DFT results

P substituting for Ga in delafossite CuGaO2 (space group R-3m) (14.3% P) was studied in TASK, where its calculated largest spacing between adjacent energy levels near the Fermi level equals 1.795 eV and its calculated energy of the lowest unoccupied state relative to the highest occupied state equals 1.795 eV. In experiments on undoped CuGaO2 (R-3m), the band gap is 2.55 eV (powder, optical absorption). Within HSE06, triclinic NbSi7N8O4 (space group P1) (close pair) is found to have a calculated largest spacing between adjacent energy levels near the Fermi level of 2.279 eV, a calculated energy of the lowest unoccupied state relative to the highest occupied state of 2.033 eV and a binding energy E_b of the defect pair (negative for attraction) of -0.879 eV. A neutral interstitial hydrogen atom (H_i) in monoclinic CuCrO2 (space group C2/m) (32-atom cell) was studied in GGA-PBEsol, where its calculated largest spacing between adjacent energy levels near the Fermi level equals 0.399 eV and its calculated energy of the lowest unoccupied state relative to the highest occupied state equals 0.122 eV. When undoped CuCrO2 (R-3m) is measured, the band gap is 3.2 eV. A neutral Sr vacancy (11-fold site) in Sr2Mg2Sb3 (space group P-1) (28-atom cell) was studied in r2SCAN+rVV10, where its calculated largest spacing between adjacent energy levels near the Fermi level equals 0.575 eV and its calculated energy of the lowest unoccupied state relative to the highest occupied state equals 0.000 eV. wurtzite CdSe (space group P63mc) was studied in DD-r2SCANH, where its calculated largest spacing between adjacent energy levels near the Fermi level equals 2.012 eV and its calculated energy of the lowest unoccupied state relative to the highest occupied state equals 2.012 eV. As measured, it has a band gap of 1.73 eV (wurtzite, at Γ). Neutral titanium on the tin site (Ti_Sn) (site 2 of 3) in trigonal TiSn3S2Se6 (space group P3m1) (36-atom cell) was studied in HSE06+D3(BJ), where its calculated largest spacing between adjacent energy levels near the Fermi level equals 0.384 eV, its calculated energy of the lowest unoccupied state relative to the highest occupied state equals 0.384 eV, its total spin moment m_s of the cell equals 0.000 μB and its largest local magnetic moment (spin contribution) equals 0.004 μB. Within HSE06, substitutional sulfur on the tellurium site (S_Te) in cubic CdTe (1 in 16) is found to have a calculated largest spacing between adjacent energy levels near the Fermi level of 1.540 eV and a calculated energy of the lowest unoccupied state relative to the highest occupied state of 1.540 eV. When undoped CdTe (F-43m) is measured, the band gap is 1.45 eV (298 K). Within HSE06, trigonal InGa3N4 (space group P3m1) is found to have a calculated largest spacing between adjacent energy levels near the Fermi level of 1.840 eV and a calculated energy of the lowest unoccupied state relative to the highest occupied state of 1.840 eV. In experiments on In0.25Ga0.75N (alloy, wurtzite, P63mc), the band gap is 2.71 eV (film, spectroscopic ellipsometry).